Calculated properties

We ran anisotropic Eliashberg theory in PBEsol on BaPtSi$_3$ (I4mm, tetragonal) and found that its superconducting critical temperature T$_c$ (anisotropic Migdal–Eliashberg) is 1.1 K. In experiments on it, the superconducting temperature is 2.25 K (on a polycrystal). We ran r2SCAN on MgAg$_6$Sn (P$\bar{6}$m2, hexagonal) and found that its magnetic moment is 0.0 Bohr magnetons per atom. When Sr2ZnP2 (Pmmn) is calculated with r2SCAN, the crystallographic density D$_x$ is 3.98 g/cm3, the ΔE vs. competing phases is -57 meV per atom and the cohesion energy is 3.48 eV per atom. We ran a calculation of effective masses (r2SCAN on HSE06's structure, without spin-orbit coupling) on SbB$_3$O$_6$ (C2, monoclinic) and found that its average hole effective mass is 2.81 mₑ, its electron DOS mass is 1.01 mₑ, its lightest principal electron mass is 0.66 mₑ, its effective electron mass m$_n$* in the direction of largest mass is 1.49 mₑ, its energy separation to the next conduction band at the CBM is 1.82 eV and its density of states effective mass of holes m$_{dh}$ is 5.05 mₑ.